DFT results

Task: estimate the r2SCAN meta-GGA result for K2 Pd1 Se2 (Immm).
Answer: mean atomic volume 27.1 Å^3/atom

Q: What does r²SCAN+D3(BJ) give for In2 S1 Se5 Y2 (Cm) (-3% uniaxial strain along [001]) (remark: without LO-TO splitting)?
A: The highest phonon wavenumber at q = 0 (without LO–TO splitting) is 293 1/cm.

Task: estimate the MACE-MPA-0 (machine-learned potential) result for S2 Se1 Sn4 Te1 (R3m).
Answer: mean atomic volume 27.5 Å^3/atom

Q: What does DFT (PBEsol) give for Lu4 N1 O3 (Pm-3m) (remark: without LO-TO splitting)?
A: The highest phonon wavenumber at q = 0 (without LO–TO splitting) is 438 1/cm.

Q: What does HSE06+BSE give for MgCN2 (P63/mmc) (+1.5% shear strain between [1-100] and [11-20])?
A: The lowest direct exciton binding energy is 1.182 eV and the n(589 nm) with excitonic effects is 1.897.

Task: estimate the N12 result for Hf1 P6 Sc3 Zr2 (C2/m).
Answer: mean atomic volume 17.2 Å^3/atom

Q: What does r2SCAN meta-GGA give for Cd1 Mn2 O6 Sn1 (R3)?
A: The minimum optical phonon frequency ω_min at the Γ point (imaginary modes negative) is 120.7 1/cm.

Q: What does r2SCAN meta-GGA give for Nb2 Ni2 Y1 (I4/mmm)?
A: The minimum optical phonon frequency ω_min at the Γ point (imaginary modes negative) is -108.8 1/cm.

Q: What does HSE12s give for As1 Ca4 O1 Sb1 (I4mm) (+1.6% biaxial strain in the (100) plane)?
A: The calculated min. direct gap is 1.954 eV.

Task: estimate the DFT-LDA result for BaPb3Se4 (Cmmm).
Answer: compression modulus 54 GPa

Q: What does r2SCAN meta-GGA give for β-MoSi2 (-1.2% biaxial strain in the (10-10) plane)?
A: The mean atomic volume is 13.1 Å^3/atom.
Experimentally, unstrained MoSi2 (I4/mmm) has a volume of 13.42 Å³/atom (diffraction).

Q: What does r²SCAN+SOC give for Ag1 Pd1 (Pmmn)?
A: The density of states within about 0.2 eV of the Fermi energy is 0.492 states/eV per atom and the Fermi-surface average of vF is 4.676 10⁵ m/s.